Simulation summary

Calculations on WNiIr2 in Pmmm with r2SCAN yield a magnetic moment per atom of 0.1 Bohr magnetons per atom.

With r²SCAN+U+rVV10, we obtain for Li₂PbMoCl₈ in P1̄ a magnetic moment per atom of 0.0 Bohr magnetons per atom.

With r2SCAN, we obtain for EuFe₄Al₈ in I4/mmm a magnetic moment per atom of 0.1 Bohr magnetons per atom.

Calculations on EuZn₂Ge₂ in I4/mmm with r2SCAN yield a magnetic moment per atom of 1.4 Bohr magnetons per atom. Measurements on it find a saturation moment per atom of 1.32 μB (powder, in a saturating field, 2 K, magnetization at 5.5 T).